ScZr2TlC2S2 in R3m; DFT (r2SCAN); atomic volume: 17 Å³/atom
SmRh2Ge2 in I4/mmm; DFT (r2SCAN); atomic volume: 18 Å³/atom
Th3CN2 in P-3m1; DFT (r2SCAN); atomic volume: 18 Å³/atom
Ag8HgIn8GeTe7S7 in P1; HSEsol; atomic volume: 28 Å³/atom
HfMnAs in Pnma; DFT (r2SCAN); atomic volume: 16 Å³/atom
RaHfSe3 in C2/m; DFT (r2SCAN); atomic volume: 30 Å³/atom
Ag5Nb8O24 in P1; DFT (r2SCAN); atomic volume: 13 Å³/atom
Hf2ZrCN2 in P4/nmm; DFT (r2SCAN); atomic volume: 12 Å³/atom
Mo13N24 in P-6m2; r²SCAN+rVV10; atomic volume: 9 Å³/atom
Ta2VO6 in P42/mnm; r²SCANh; atomic volume: 12 Å³/atom; vs observed: volume = 11.05 Å³/atom (diffraction)
PbGd8O13 in C2/m; DFT (r2SCAN); atomic volume: 15 Å³/atom
LiCaTeI in P-3m1; r²SCAN+rVV10; atomic volume: 32 Å³/atom
BaCaN in F-43m; r²SCAN+rVV10; atomic volume: 28 Å³/atom
Ca3Ga2Te2O12 in I-42d; DFT (r2SCAN); atomic volume: 13 Å³/atom
CrGeTe2 in P4/mmm; r²SCAN+rVV10; atomic volume: 25 Å³/atom
ScSn2 in P6_222; DFT (r2SCAN); atomic volume: 23 Å³/atom
In3Nb4O8 in P-6m2; r²SCAN+rVV10; atomic volume: 14 Å³/atom
CuGeAsTe in Pmn2_1; DFT (r2SCAN); atomic volume: 24 Å³/atom
Ba2SrSiO5 in I4/mcm; hybrid DFT (HSE06); atomic volume: 16 Å³/atom
K3YIr6O19 in R3; DFT (r2SCAN); atomic volume: 14 Å³/atom
Pd6InBi11 in Cm; DFT (r2SCAN); atomic volume: 25 Å³/atom
Sr2HfTe4 in Pbam; r²SCAN+rVV10; atomic volume: 35 Å³/atom
Cu2BeSiTe4 in I-4; r²SCAN+rVV10; atomic volume: 25 Å³/atom
Li2Sr3Y2Mg11N12 in C2/m; DFT (r2SCAN); atomic volume: 13 Å³/atom